crystal  method  calculated bandgap energy [eV]  measured
B2 TlCl  r²SCANh  3.02  band gap = 3.2 eV (single crystal, luminescence excitation spectra)